Simulation summary

Crystal  Space group  Case  measured  Theory  Remark  Formation energy [eV/atom]
Co2FeAl  Fm-3m, cubic  -  Co2FeAl (alloy, Pm-3m): formation enthalpy -90 kJ/mol (298 K, high-temperature direct synthesis calorimetry)  HSE  doubtful: it includes the strain energy of another functional's geometry  -0.46
AlB2-type NbB2  P6/mmm  -  formation enthalpy -181 kJ/mol, or -0.625 eV/atom (298 K, direct synthesis calorimetry)  HSE  -  -0.81
La2Lu2Si2O  I4/mmm  -  -  HSE  -  -1.43
LaGaSe2  Pmn21, orthorhombic  -  -  MACE-MPA-0 (machine-learned potential)  -  -1.38
Zr2CuAs2  P63/mmc  -  -  PET-MAD-S 1.6 (machine-learned potential)  -  -0.97
Cu2Al3  P-3m1, trigonal  -  -  HSE  -  -0.17
Ca4NiCo3  Pmm2, orthorhombic  -  -  GGA-PBEsol  -  0.14
AcHFI  R3m, rhombohedral  -  -  rVV10  -  -2.32
TiNbAl2  P4/mmm, tetragonal  1/1 SL  -  r²SCAN  -  -0.41
ordered TaMo1.5W1.5  Pmmn, orthorhombic  2/2 SL  -  PET-OMAD-S (machine-learned potential)  -  -0.09
TiWMn  I4mm, tetragonal  -  -  optB86b-vdW  -  -0.19
FeCo2Ni2  P4/n, tetragonal  2/2 SL  -  r²SCAN  doubtful: it includes the strain energy of another functional's geometry  -0.03
Bi4Te2S  R-3m  -  -  r2SCAN+D3(BJ)  -  -0.25
PtAuIn3  P2/m  1 + 1 superlattice  -  HSE  doubtful: it includes the strain energy of another functional's geometry  -0.41
In2Au4BiSb  Amm2, orthorhombic  1/1 SL  -  r2SCAN+D4  doubtful: it includes the strain energy of another functional's geometry  -0.12
USb2O6  C2/m  -  -  MACE-MPA-0+D3(BJ) (machine-learned potential)  -  -2.31
NaAgCdSeS  P3m1  1 + 1 superlattice  -  PET-OMAD-S (machine-learned potential)  -  -0.57
AgAuC2O6  R-3  1 + 1 superlattice  -  r²SCAN  -  -0.80
Mn2CoNi  Cmmm  -  -  r²SCAN  doubtful: it includes the strain energy of another functional's geometry  0.24
La2TeSO2  Aem2  2 + 2 superlattice  -  r²SCAN  -  -2.80
PbMgSeTe  P63mc  -  -  LDA  doubtful: it includes the strain energy of another functional's geometry  -0.63
NiAs-type AlAs  P63/mmc  -  AlAs (F-43m): formation enthalpy -120 kJ/mol (298 K, thermochemical tables)  HSE  -  -0.33
LiScS2  P3m1, trigonal  -  -  r²SCAN  -  -2.01
Y4PdAuPb2  Pm, monoclinic  1/1 SL  -  GGA-PBEsol  -  -0.73
AgLaPt2Al2  P-3m1, trigonal  -  -  r2SCAN+SOC  -  -0.94
aluminum diboride  P6/mmm, hexagonal  -  formation enthalpy -67 kJ/mol (hexagonal)  OFR2  -  -0.02
YAgTe2  P-3m1, trigonal  -  -  optB88-vdW  doubtful: it includes the strain energy of another functional's geometry  -0.96
ScInNb2O8  P21, monoclinic  2/2 SL  -  BLYP  doubtful: it includes the strain energy of another functional's geometry  -2.74
AgAl  P21/m  -  -  GGA-PBEsol  -  -0.09
K2ZnCdF6  P4/mmm  1 + 1 superlattice  -  SevenNet-0 (machine-learned potential)  -  -2.47
LaMn2  Fd-3m  -  -  SOGGA  not the ground state; doubtful: it includes the strain energy of another functional's geometry  0.28
V2Co3Rh3  R-3m  1 + 1 superlattice  -  SevenNet-l3i5 (machine-learned potential)  -  -0.19